Simulation summary

tetragonal potassium hydrogen fluoride
functional: revPBE+D3
remark: without LO-TO splitting
top zone-centre optical mode: 1408 1/cm
measured: highest zone-centre phonon = 1450 cm⁻¹ (infrared absorption between 90 and 293 K)

L12-ordered IrMn3
functional: DFT-PBEsol
m_spin(Mn): 2.31 μ_B
measured: ordered moment = 2.6 μB (L12 (AuCu3 type), for Mn)

ZrCuRbSe3 (Cmcm, orthorhombic)
functional: DFT-r2SCAN
cohesion energy: 4.32 eV atom⁻¹

cubic perovskite cesium trichlorostannate, r2SCAN+rVV10 optimized structure
functional: an optimally tuned hybrid with spin-orbit coupling
calculated Eg^dir: 1.21 eV
measured: optical gap = 2.83 eV (at room temperature, by diffuse reflectance, on a powder)

La5Ge3 (P63/mcm, hexagonal)
functional: DFT-r2SCAN
formation energy per atom: -0.82 eV atom⁻¹

alpha-cobalt metal (P63/mmc, hexagonal)
functional: vdW-DF2
bulk modulus K: 177 GPa
measured: bulk modulus = 191.4 GPa (isothermal)

wolframite-type MgWO4 (P2/c), on the r2SCAN+rVV10 structure
functional: DFT-r2SCAN
remark: of the electrons alone, at long wavelengths
refractive index: 2.03
refractive index anisotropy (Δn): 0.212
measured: refractive index = 1.988 (at 633 nm, least principal value, prism coupler)

ottemannite ditin trisulfide
functional: RPBE
remark: it relaxed far from the starting structure
cell volume per atom: 36.6 Å³ per atom
measured: volume = 23.28 Å³/atom (diffraction)